First-principles data

formula	space group	system	theory	result	measured
rhombohedral ZnCdO2	R3m, No. 160	+1% biaxial strain parallel to (11-20)	PBE	lowest optical phonon at the zone centre (negative if imaginary) 61.69 cm⁻¹	-
γ-TiCu	P4/nmm	at 15 GPa	EAM (force field)	volume 13.3 Å³/atom	TiCu (P4/nmm) at ambient pressure: volume 14.22 Å³/atom (diffraction)